Calculated properties

[LDA] Sr2MgReO6 (space group Fm-3m) (remark: doubtful): volume per atom = 11.8 Å3/atom [experimental value: Sr2MgReO6 (I4/mmm): volume = 12.30 Å³/atom (diffraction)]
[SevenNet-l3i5 (machine-learned potential)] ferroelectric orthorhombic ZrO2: volume per atom = 11.8 Å3/atom [experimental value: volume = 11.28 Å³/atom (diffraction)]
[r2SCAN] HfTaGe2 (space group P4/mmm): volume per atom = 18.7 Å3/atom
[LDA] δ-WN (space group P-6m2), under uniaxial strain of +0.8% in the [1-100] direction: volume per atom = 10.0 Å3/atom [experimental value: unstrained WN (P-6m2): volume = 10.23 Å³/atom (diffraction)]
[MACE-MPA-0 (machine-learned potential)] Hg2PF (space group R3m), external pressure of 6 GPa: volume per atom = 17.8 Å3/atom
[vdW-DF-cx] AuCu3Sn4 (space group P2/m), under uniaxial strain of +3% in the [100] direction: volume per atom = 20.3 Å3/atom
[GFN1-xTB (tight binding)] ordered WS0.25Se1.75 (space group P3m1), biaxially strained by +1.2% in the (0001) plane: volume per atom = 19.0 Å3/atom
[PET-MAD-S 1.6 (machine-learned potential)] Ta2WCN2 (space group Amm2), biaxially strained by +1.6% in the (100) plane: volume per atom = 11.0 Å3/atom
[PBE] BiAlO3 (space group R3m): volume per atom = 11.6 Å3/atom
[PBEsol] RuSe2 (space group Pnnm): volume per atom = 18.0 Å3/atom [experimental value: RuSe2 (Pa-3): volume = 17.42 Å³/atom (diffraction)]
[LDA] CdZnSSe (space group P3m1), under uniaxial strain of +1.2% in the [0001] direction: volume per atom = 23.0 Å3/atom
[PBE] elpasolite Cs2AgInCl6: volume per atom = 30.2 Å3/atom [experimental value: volume = 28.68 Å³/atom (213 K, diffraction)]
[SevenNet-l3i5 (machine-learned potential)] ordered Hf0.5Ti0.5O2 (space group P-4m2): volume per atom = 10.7 Å3/atom
[PBEsol] PdIn3 (space group P6_3/mmc): volume per atom = 24.6 Å3/atom
[rev-vdW-DF2] rock-salt CuO: volume per atom = 9.4 Å3/atom [experimental value: CuO (C2/c): volume = 10.13 Å³/atom (diffraction)]
[PBE] wurtzite GaP, biaxially strained by +3% in the (0001) plane: volume per atom = 21.9 Å3/atom [experimental value: unstrained GaP (F-43m): volume = 20.24 Å³/atom (diffraction)]
[RPBE] ScGa (space group Pm-3m): volume per atom = 19.5 Å3/atom [experimental value: ScGa (Cmcm): volume = 19.98 Å³/atom (diffraction)]
[PBE] Ag2ClF (space group P4/mmm): volume per atom = 18.9 Å3/atom
[RPBE] hexagonal Ag2O (space group P-3m1): volume per atom = 15.7 Å3/atom [experimental value: Ag2O (Pn-3m): volume = 17.98 Å³/atom (diffraction)]
[r2SCAN] La2Zr2O7 pyrochlore, under uniaxial strain of +4.5% in the [001] direction: volume per atom = 14.6 Å3/atom [experimental value: unstrained La2Zr2O7 (Fd-3m): volume = 14.35 Å³/atom (diffraction)]
[PET-OMat-S (machine-learned potential)] Ba2Mn2Sb3Bi (space group Immm), biaxially strained by -3% in the (001) plane: volume per atom = 30.4 Å3/atom
[PBE] TiVSi2 (space group Pmm2): volume per atom = 13.8 Å3/atom
[rev-vdW-DF2] ZrSiC2 (space group P63mc): volume per atom = 13.3 Å3/atom
[Stillinger-Weber (force field)] Hg2Zn2S3Se (space group P3m1): volume per atom = 22.9 Å3/atom